Ag2MnSeO6 [R3, no. 146], lattice fixed to that of Ag2MnTeO6 by HSE → strong-absorption onset (α = 10 μm⁻¹) 2.732 eV, R at 589 nm 21.01 %, n(589 nm) 2.692, k at 589 nm 0.031, n(193 nm) 1.766, k at 193 nm 0.957
LiScPb2O6 [R3, no. 146] by N12-SX → atomic volume 13 Å3/atom
Rb4KNaBi2 [P-6m2, no. 187] by B1WC → calculated band gap E_g 0.5 eV
C38H22 [P21/c, no. 14], 2 GPa by HSE06+D3 → calculated E_g^dir 1.963 eV, directional harmonic mean hole mass ⟨1/m_h*⟩⁻¹ 2.597 m_0
Ba3Mg6Pt3Ag2Au [Fmm2, no. 42] by GGA-PBEsol → atomic volume 24 Å3/atom
ZnAl2O4 [I41/amd], on the lattice of ZnV2O4 by GGA-PBEsol → mean nearest-neighbor separation 1.965 angstrom, mean bond length between the Al site and its 6 nearest neighbours 1.962 angstrom
Ti2TaAlIr4Co8 [Fmm2] by MACE-MPA-0 (machine-learned potential) → E_form -0.4 eV per atom
FeSbSe [P21/c, no. 14], (001) plane strained biaxially by -1.2% by PET-OMat-S (machine-learned potential) → atomic volume 18 Å3/atom
Mg2PN3 [Cmc21, no. 36], (100) plane strained biaxially by -1.2% by r²SCAN → electron effective mass 0.41 m_0
Ca3Cu2O5 [Immm, no. 71] by SevenNet-l3i5 (machine-learned potential) (remark: without LO-TO splitting) → highest Γ-point phonon frequency 585 cm-1
Mg5BeNiSe8 [Immm, no. 71] by PBE0 → calculated E_g^dir 1.604 eV
PdPtB [Fdd2] by r2SCAN+rVV10 (remark: doubtful: it includes the strain energy of another functional's geometry) → total-energy difference E − E(ordered Pmn21) -8.551 meV per atom
ZrB12 [Fm-3m, no. 225], (001) plane strained biaxially by +2% by OFR2 → mean density of states in a window of roughly ±0.4 eV centred on E_F 0.104 states/eV per atom, strain energy 9.356 meV per atom, mean in-plane stress σ_∥ (positive = tensile) 9.572 GPa
NaCl-type YSe by SevenNet-0 (machine-learned potential) → atomic volume 24 Å3/atom [observed: volume 23.19 Å³/atom (diffraction)]
Ni3Cu2Zn3 [Immm, no. 71] by GGA-PBEsol → mean density of states in a window of roughly ±0.2 eV centred on E_F 0.380 states/eV per atom
In3Ga5P7Sb [Pm, no. 6] by HSE → calculated E_g^dir 0.330 eV